Neutral Ca on the Ru site in monoclinic CaLa2RuO6 (space group P21/c) (simulation box of 40 atoms) was studied in HSE12s (remark: doubtful), where its theoretical largest gap near EF equals 1.616 eV.
Within HSEsol, tetragonal Th2NBiO (space group I-4m2) is found to have a theoretical largest gap near EF of 0.774 eV and a theoretical HOMO-LUMO energy gap ΔEHL of 0.774 eV.
A substitutional Ga impurity at the Sn site in monoclinic MgSnP2O8 (space group C2/m) (on 1 of 4 sublattice sites) was studied in HSEsol, where its theoretical largest gap near EF equals 4.580 eV, its theoretical HOMO-LUMO energy gap ΔEHL equals 0.000 eV, its total spin magnetic moment of the cell equals 1 μ_B and its largest single-site spin moment (m_max) equals 0.100 μ_B.
A substitutional Cl impurity at the Se site in stannite-type Cu2HgSnSe4 (on 1 of 16 sublattice sites) was studied in HSE06, where its theoretical largest gap near EF equals 0.206 eV, its theoretical HOMO-LUMO energy gap ΔEHL equals 0.206 eV, its total spin magnetic moment of the cell equals 1 μ_B and its largest single-site spin moment (m_max) equals 0.201 μ_B. When undoped Cu2HgSnSe4 (stannite, I-42m) is measured, the band gap is 0.17 eV (300 K, direct).
A substitutional Se impurity at the S site (site 1 of 4) in monoclinic CsCr5S8 (space group C2/m) (on 1 of 16 sublattice sites) was studied in r²SCAN+rVV10 (remark: not the ground state), where its theoretical largest gap near EF equals 0.803 eV and its theoretical HOMO-LUMO energy gap ΔEHL equals 0.803 eV.
Within WC, trigonal Pb6SSe2Te3 (space group P3m1) is found to have a theoretical largest gap near EF of 0.499 eV and a theoretical HOMO-LUMO energy gap ΔEHL of 0.499 eV.
Within CAM-B3LYP, a substitutional Ta impurity at the Os site in monoclinic Rb2OsF2Br4 (space group C2/m) (on 1 of 4 sublattice sites) (remark: doubtful) is found to have a theoretical largest gap near EF of 4.220 eV.
Within LDA, tetragonal Ba3InSe4Cl (space group I4/mcm) is found to have a theoretical largest gap near EF of 2.234 eV and a theoretical HOMO-LUMO energy gap ΔEHL of 2.234 eV.
A two-dimensional (2D) nanosheet of Ag2CdP2S6 was studied in HSE06, where its theoretical largest gap near EF equals 3.119 eV and its theoretical HOMO-LUMO energy gap ΔEHL equals 3.119 eV.
Within DD-r²SCANH, a substitutional Cl impurity at the O site (2-fold site) in trigonal ordered Ba1.5Ca0.5GeO4 (space group P-3m1) (on 1 of 16 sublattice sites) (remark: doubtful) is found to have a theoretical largest gap near EF of 3.110 eV.
Within r2SCAN, a substitutional W impurity at the Ti site in ramsdellite titanium dioxide (space group Pnma) (on 1 of 8 sublattice sites) is found to have a theoretical largest gap near EF of 2.567 eV and a theoretical HOMO-LUMO energy gap ΔEHL of 0.000 eV. Experimentally, undoped TiO2 (anatase, I41/amd) has a band gap of 3.2 eV.
A neutral Sn vacancy in Cd2SnO4 (space group Pbam) (28-atom cell) was studied in LDA, where its theoretical largest gap near EF equals 0.471 eV and its theoretical HOMO-LUMO energy gap ΔEHL equals 0.000 eV.
A substitutional Zn impurity at the Li site in tetragonal Li2CuAsS4 (space group I-42m) (on 1 of 8 sublattice sites) was studied in r2SCAN, where its theoretical largest gap near EF equals 0.779 eV and its theoretical HOMO-LUMO energy gap ΔEHL equals 0.000 eV.
A neutral B vacancy in InAlB2N4 (space group Pmm2) (32-atom cell) was studied in PBE0-1/3 (remark: doubtful: the moment doesn't fit the electron count, so bands are partly filled on this k-mesh), where its theoretical largest gap near EF equals 1.947 eV, its theoretical HOMO-LUMO energy gap ΔEHL equals 0.000 eV, its total spin magnetic moment of the cell equals 2.25 μ_B and its largest single-site spin moment (m_max) equals 0.562 μ_B.
Within PBEsol, a substitutional C impurity at the O site (site 3 of 4) in orthorhombic NbVO5 (space group Pnma) (on 1 of 20 sublattice sites) is found to have a theoretical largest gap near EF of 0.756 eV and a theoretical HOMO-LUMO energy gap ΔEHL of 0.756 eV.
Neutral P on the Ga site in monoclinic ordered Ga0.5Al0.5BP2 (space group Cm) (simulation box of 32 atoms) was studied in PBEsol, where its theoretical largest gap near EF equals 0.306 eV and its theoretical HOMO-LUMO energy gap ΔEHL equals 0.306 eV.
Within PBEsol+D3(BJ), a substitutional Bi impurity at the As site in rhombohedral RbK2Cu3As2 (space group R-3m) (on 1 of 8 sublattice sites) is found to have a theoretical largest gap near EF of 1.063 eV and a theoretical HOMO-LUMO energy gap ΔEHL of 1.063 eV.
Fe substituting for Ni in cubic RbNiF3 (space group Pm-3m) (1 in 6) was studied in PBEsol (remark: doubtful: the moment doesn't fit the electron count, so bands are partly filled on this k-mesh), where its theoretical largest gap near EF equals 1.223 eV and its theoretical HOMO-LUMO energy gap ΔEHL equals 0.000 eV.
A neutral interstitial O atom in rhombohedral Ga7PAs6 (space group R3m) (simulation box of 42 atoms) was studied in HSE06, where its theoretical largest gap near EF equals 1.566 eV and its theoretical HOMO-LUMO energy gap ΔEHL equals 1.566 eV.
Within r²SCAN+SOC, a substitutional Sn impurity at the Sb site in tetragonal Ga2AlPSb2 (space group I-4m2) (on 1 of 10 sublattice sites) is found to have a theoretical largest gap near EF of 0.356 eV and a theoretical HOMO-LUMO energy gap ΔEHL of 0.000 eV.
orthorhombic Sc2PbZrO6 (space group Pmn21) was studied in DD-r²SCANH+SOC, where its theoretical largest gap near EF equals 4.553 eV and its theoretical HOMO-LUMO energy gap ΔEHL equals 4.553 eV.
The neutral Au self-interstitial in rhombohedral Rb2KAu3Bi2 (space group R-3m) (simulation box of 32 atoms) was studied in HSE06, where its theoretical largest gap near EF equals 0.394 eV and its theoretical HOMO-LUMO energy gap ΔEHL equals 0.000 eV.
orthorhombic Cs2TeOF4 (space group Cmcm) was studied in TASK, where its theoretical largest gap near EF equals 6.760 eV and its theoretical HOMO-LUMO energy gap ΔEHL equals 6.760 eV.
orthorhombic La3ScO6 (space group Cmc21) was studied in HSE06, where its theoretical largest gap near EF equals 5.469 eV and its theoretical HOMO-LUMO energy gap ΔEHL equals 5.469 eV.